DFT results

ZrNI in R-3m was studied in HSE06 hybrid DFT, where its calculated band gap equals 1.49 eV.

UCuGa in P6_3mc, hexagonal was studied in r2SCAN meta-GGA, where its calculated band gap equals 0.00 eV.

LiMn2(PO4)2 in C2, monoclinic was studied in r²SCAN+U, where its calculated band gap equals 0.77 eV.

Within r²SCANh, LiMg2AlS4 in Pmn2_1, orthorhombic is found to have a calculated band gap of 5.14 eV.

Within HSE06 hybrid DFT, Na2GeB6Bi in P-3m1 is found to have a calculated band gap of 0.00 eV.

Within HSE06 hybrid DFT, Cd2Al2Te5 in P1 is found to have a calculated band gap of 2.36 eV.

CsMg2Zn2P3 in Pmmm was studied in HSE06 hybrid DFT, where its calculated band gap equals 1.79 eV.

TlBF4 in I41/amd was studied in HSE06 hybrid DFT, where its calculated band gap equals 7.17 eV.

Within HSE06 hybrid DFT, Mg3WN4 in P2/c is found to have a calculated band gap of 2.46 eV.

Lu3Y2P4 in R-3m, rhombohedral was studied in DFT (PBE), where its calculated band gap equals 0.00 eV.

MgBrCl (magnesium chloride bromide) in P2_1/c, monoclinic was studied in DD-RSH-CAM with spin-orbit coupling, where its calculated band gap equals 7.91 eV.

Within r2SCAN meta-GGA, Nb6IrSi in Pm-3, cubic is found to have a calculated band gap of 0.00 eV.

Li2HfTeO6 in R3, rhombohedral was studied in HSE06 hybrid DFT, where its calculated band gap equals 5.23 eV. As measured, Li2HfTeO6 (R3) has a band gap of 3.98 eV (powder).

FeTiO3 in Immm was studied in r²SCAN+U, where its calculated band gap equals 1.51 eV.

Within HSE06 hybrid DFT, orthorhombic BaBr2 in Pnma is found to have a calculated band gap of 5.35 eV.

Within r²SCAN+rVV10, Ta11W3Pd2Se2 in P4mm is found to have a calculated band gap of 0.00 eV.

BaSe2 (barium diselenide) in C2/c, monoclinic was studied in DFT (PBE), where its calculated band gap equals 0.64 eV.

Within HSE06 hybrid DFT, NaCdCl3 in R-3 is found to have a calculated band gap of 5.25 eV.

KGdCuI5 in C2/c, monoclinic was studied in r²SCAN+rVV10, where its calculated band gap equals 1.54 eV.

Na2Mg(SeO4)2·2H2O in P-1, triclinic was studied in DD-r²SCANH with spin-orbit coupling, where its calculated band gap equals 8.51 eV.

Sc2ReIr in Fm-3m was studied in r2SCAN meta-GGA, where its calculated band gap equals 0.00 eV.

Within QSGW, vacancy-ordered double perovskite dipotassium hexachloropalladate in Fm-3m, cubic is found to have a calculated band gap of 4.23 eV.

Within r²SCAN+U, Mn2VO6 in P1 is found to have a calculated band gap of 0.86 eV.

NaSn2BS6 in I-42d was studied in HSE06 hybrid DFT, where its calculated band gap equals 3.04 eV.